Computed values

formula; symmetry; case; functional; remark; result; experiment
Al2Ga5Sb7; I-4m2; -; hybrid DFT (HSE06); -; "computed widest gap near the Fermi level 1.057 eV; computed gap between filled and empty levels 1.057 eV"; -
Al5P2AsSb2; Imm2; -; DFT (LDA); -; "computed widest gap near the Fermi level 0.738 eV; computed gap between filled and empty levels 0.738 eV"; -
CrVO4-type PVO4; Cmcm; -; HSEsol; not the ground state; "computed widest gap near the Fermi level 2.720 eV; computed gap between filled and empty levels 2.720 eV; largest spin moment on one atom 1.644 μB"; ordered moment = 0.8 μB (for V, 2 K, neutron powder diffraction)
wolframite-type TaScO4; -; Nb-on-Ta substitution, 1 out of 4; DD-RSH-CAM; -; "computed widest gap near the Fermi level 6.658 eV; computed gap between filled and empty levels 6.658 eV"; -
Cd2Hg2S3Te; Pm; Ga substituting for Hg (next to 3 S and 1 Te), 1 in 8; hybrid DFT (HSE06); -; "computed widest gap near the Fermi level 0.371 eV; computed gap between filled and empty levels 0.000 eV"; -
TaLa2KO6; R3; neutral missing O atom (3-fold site), 30-atom supercell; DFT (r2SCAN); doubtful: the cells may differ in a second way, such as a distortion that only some of them made, so their differences needn't come from the stated change; "computed widest gap near the Fermi level 2.993 eV; computed gap between filled and empty levels 0.523 eV"; -
SrNi2As2O8; R-3; neutral O vacancy (4-fold site), 52-atom cell; DFT-PBEsol; -; "computed widest gap near the Fermi level 0.985 eV; computed gap between filled and empty levels 0.985 eV"; -
Sr2AlBiO6; I4/m; neutral Sr vacancy, 30-atom cell; hybrid DFT (HSE06); doubtful: a hybrid seldom loses a moment, so this one has probably kept a false state from its start; "computed widest gap near the Fermi level 3.159 eV; computed gap between filled and empty levels 0.000 eV; net spin moment of the cell 0.000 μB; largest spin moment on one atom 0.000 μB"; -
Na2BSO4F3; P-1; -; hybrid DFT (HSE06); -; "computed widest gap near the Fermi level 7.814 eV; computed gap between filled and empty levels 7.814 eV"; -
trigonal silver fulminate (AgNCO); R-3; -; PBEsol0; -; "computed widest gap near the Fermi level 5.018 eV; computed gap between filled and empty levels 5.018 eV"; -
LaSb5O12; R-3m; Sm-on-La substitution, 1 out of 4; DD-RSH-CAM; doubtful; computed widest gap near the Fermi level 5.920 eV; -
Al5InAs2Sb4; P3m1; Se-on-Sb substitution (site 3 of 4), 1 out of 12; hybrid DFT (HSE06); -; "computed widest gap near the Fermi level 0.536 eV; computed gap between filled and empty levels 0.000 eV"; -